Calculated properties

- BaMgPF in P4/nmm: rev-vdW-DF2 ΔEf -2.15 eV atom⁻¹
- tetragonal K2TeO2F4 in I4/m: HSE06 hybrid DFT mean atomic volume 17.8 Å³/atom
- orthorhombic ZnNi2Y in Pmma: r2SCAN meta-GGA density of states within about 0.2 eV of the Fermi energy 0.673 states/eV per atom
- post-perovskite Al2O3: DSH theoretical bandgap energy 8.01 eV [measured: Al2O3 (phase not stated): band gap 8.8 eV]
- cubic SnCuPtSc in F-43m, fixed ScPtCuGa cell: OFR2 theoretical bandgap energy 0.00 eV
- tetragonal BiSnAu8Ba4As6 in I-42m: DFT (PBEsol) density of states within about 0.4 eV of the Fermi energy 0.331 states/eV per atom
- orthorhombic Ag2MgGeSe4 in Aem2: revM11 (remark: doubtful) theoretical bandgap energy 1.17 eV
- monoclinic ordered PbS0.2Se0.8 in C2/m: r2SCAN meta-GGA (remark: doubtful) effective mass of electrons 0.15 mₑ
- trigonal In9BiNi5 in P31m: DFT (PBEsol) density of states within about 0.4 eV of the Fermi energy 0.442 states/eV per atom
- tetragonal RhCdSi2 in P4/nmm, fixed ZnRhSi2 cell: v2-sregTM density of states within about 0.2 eV of the Fermi energy 0.272 states/eV per atom
- Pb3STeSe in C2/m, -2.4% biaxial strain in the (100) plane: DFT (PBEsol) theoretical bandgap energy 0.00 eV
- tetragonal AlFe2RuC in P4/mmm, uud spin arrangement: r2SCAN meta-GGA (remark: doubtful) relative energy ΔE (FM start = 0) -3.979 meV per Fe atom
- Ta5VPt2 in P-4m2, spins alternating (100) planes: r2SCAN meta-GGA theoretical bandgap energy 0.00 eV
- monoclinic ordered Sc0.5Al0.25Ga0.25N in Pm: DFT (PBEsol) effective mass of electrons 0.33 mₑ
- rhombohedral TiPbO3 in R3c: PET-OMat-S (machine-learned potential) mean atomic volume 13.0 Å³/atom [measured: TiPbO3 (P4mm): volume 12.66 Å³/atom (90 K, diffraction)]
- ScPdCu3Ni in R3m, +0.5% biaxial strain in the (0001) plane: r2SCAN meta-GGA lattice strain Δd/d0 of the (0001) planes -0.429 %